Compound & Symmetry & Case & Functional & Remark & Result & lab value \\
\hline
PdAl & P213 & Mg substituting for Pd, 25% Mg & hybrid DFT (HSE06) & - & density of states within about 0.4 eV of the Fermi energy 0.214 states/eV per atom & - \\
monoclinic Pb₃S₂I₂ & C2/m, monoclinic & - & HISS+SOC & - & calculated band gap 1.7 eV & - \\
orthorhombic W₃TaS₂Se₆ & Pmm2, orthorhombic & neutral W-on-S antisite (W_S), 24-atom simulation cell, with respect to the elemental phases & MACE-MPA-0 (machine-learned potential) & doubtful: it includes the strain energy of another functional's geometry & formation energy E_f 4.9 eV & - \\
orthorhombic SnSrS₂ & Pmn2₁, orthorhombic & - & SevenNet-l3i5 (machine-learned potential) & - & G_VRH 20.48 GPa; aggregate Young's modulus Y (VRH) 52.88 GPa; Hill-averaged Poisson ratio 0.291; longitudinal sound speed in the polycrystalline material 4.095 km s⁻¹; S-wave velocity of the polycrystalline material 2.224 km s⁻¹; Debye temperature from elastic wave velocities 245.9 K & - \\
rhombohedral La₂Se₃ (lanthanum(III) selenide) & R3̄c, rhombohedral & (0001) face, 9.8 Å thin film & DFT (r2SCAN) & - & ionization potential (IP) 7.1 eV & - \\
hexagonal AuYSi & P6₃/mmc, hexagonal & neutral Au-on-Si antisite (Au_Si), supercell of 24 atoms & r²SCAN+D3(BJ)-ATM+SOC & - & density of states within about 0.4 eV of the Fermi energy 0.441 states/eV per atom & - \\
PdSe6I2 & P-1 & sheet, 3 layers & HSE03 & - & calculated band gap 1.6 eV & - \\
L12 Ni3Sn & Pm-3m & V substituting for Ni, 1 in 24 & DFT (r2SCAN) & - & density of states within about 0.4 eV of the Fermi energy 0.658 states/eV per atom; spin polarization ratio near the Fermi energy -2.15 %; net spin magnetisation per cell 3.458 μ_B; maximum local spin moment 1.598 μ_B & - \\
Au2Al & Pnma & (001) surface, 4.4 Å film & DFT-PBEsol & doubtful & density of states within about 0.2 eV of the Fermi energy 0.520 states/eV per atom & - \\
monoclinic BaGeAs₂O₈ & C2/m, monoclinic & neutral Ge-on-As antisite (Ge_As), supercell of 36 atoms & DFT (r2SCAN) & - & net spin magnetisation per cell 1 μ_B; maximum local spin moment 0.621 μ_B & - \\
hexagonal AlZn₃Ca₂(101̄0) surface & P6₃/mmc, hexagonal & 14.5 Å thin film & DFT (LDA) & - & calculated band gap 0.0 eV & - \\
orthorhombic HgYCsSe₃(110) surface & Cmcm, orthorhombic & 8.1 Å thin film & hybrid DFT (HSE06) & - & calculated band gap 3.1 eV & bulk HgYCsSe3 (Cmcm): band gap 2.54 eV (single crystal, (001) face, single-crystal optical absorption) \\
monoclinic V₂AgNaO₄F₄ & P2/c, monoclinic & Hf dopant on a vanadium site (Hf_V), 1 out of 8 & r²SCAN+D3(BJ) & - & net spin magnetisation per cell 1 μ_B; maximum local spin moment 0.314 μ_B & - \\
HfCu2 & P6/mmm & (11-20) surface, 6.3 Å film & r²SCAN+rVV10 & - & density of states within about 0.2 eV of the Fermi energy 0.967 states/eV per atom & - \\
tetragonal Nb₅SrO₈ & P4/m, tetragonal & neutral vacancy on the O sublattice (V_O) (site 1 of 2), 28-atom simulation cell, with respect to the elemental phases & hybrid DFT (HSE06) & doubtful: it includes the strain energy of another functional's geometry & formation energy E_f 6.4 eV & - \\
B2 VRu & Pm-3m & (110) surface, 4.2 Å film & DFT-PBEsol & - & surface energy per unit area 2.6 J/m^2 & - \\
rhombohedral Ir₂Nb₃Ti₃ & R32, rhombohedral & neutral Ir-on-Ti antisite (Ir_Ti), supercell of 32 atoms & DFT (r2SCAN) & - & avg. 1NN radial relaxation around the defect (+ outward, − inward) -0.005 Å; maximum host-atom displacement 0.026 Å & - \\
tetragonal GaPdNb(110) surface & I4mm, tetragonal & 12.3 Å thin film & DFT (r2SCAN) & - & density of states within about 0.2 eV of the Fermi energy 0.542 states/eV per atom & - \\
Hf2NbWC4 & C2/m & - & DFT (LDA) & doubtful: it includes the strain energy of another functional's geometry & ΔEf -0.7 eV per atom & - \\
hexagonal Ga₃PtSr₃Ge₂(101̄0) surface & P6̄2m, hexagonal & 12.4 Å thin film & HSE12s & - & density of states within about 0.2 eV of the Fermi energy 0.441 states/eV per atom & - \\
rhombohedral AgPt₂Sc₄ & R3̄m, rhombohedral & - & DFT-PBEsol & - & lowest Γ-point phonon frequency excluding acoustic modes (imaginary reported as negative) 67.45 cm^-1 & - \\
MnCo2Al3 & P4/mmm & (110) surface, 8.0 Å film & DFT (r2SCAN) & - & magnetization M 0.7 μB per atom & - \\
Ag2CdSnS4 & Pmn21 & Li substituting for Ag, 1 in 8 & hybrid DFT (HSE06) & - & calculated largest energy gap near the Fermi level 1.599 eV; calculated energy gap between occupied and unoccupied states 1.599 eV & - \\
BaSrTe2 & R3m & (11-20) surface, 7.0 Å film & DFT-PBEsol & - & ionization potential (IP) 4.0 eV & - \\